Calculated properties

crystal; symmetry; lab value; theory; calculated band gap [eV]
HfAgZn11; C2/m; -; r2SCAN; 0.00
langasite-type La3Ga5SnO14; -; band gap 4.6 eV (UV-vis absorption edge); HSE06; 5.18
Be3(AsO4)2; C2/c; -; HSE06; 6.43
C4H5N3BrCl; P-1; -; HSE06; 3.36
kappa-gallium sesquioxide; Pna2_1; band gap 4.9 eV (κ); GW (G₀W₀@r²SCAN); 4.96
Rb5Nb2S4Br9; Immm; -; HSE06; 2.71
Y7Cu3Te12; P1; -; HSE06; 1.00
La6RuSe5; C2/m; -; r²SCAN+rVV10; 0.00
Sr3Ga8Ti3O20; P-1; -; HSE06; 1.62
Sn2As2Se5; P-3m1; -; HSE06; 0.32
Sr3Ag2Sc2O5S2; I4/mmm; -; HSE06; 2.52
Tl3GeTe3; P-1; -; HSE06; 1.02